| crystal | space group | functional | remark | ΔEf [eV per atom] | expt. |
|---|---|---|---|---|---|
| Hf2Mo3N5 | R-3m, rhombohedral | LAK | doubtful: it includes the strain energy of another functional's geometry | -0.73 | - |
| D023 hafnium trialuminide | I4/mmm, tetragonal | r2SCAN meta-GGA | doubtful: it includes the strain energy of another functional's geometry | -0.44 | formation enthalpy = -148 kJ/mol (powder, 300 K, high-temperature direct drop calorimetry) |
| Bi2NiAlO6 | P4/mmm | GGA-PBE | - | -1.42 | - |
| TaVO5 | Cm, monoclinic | GGA-PBE | - | -2.49 | - |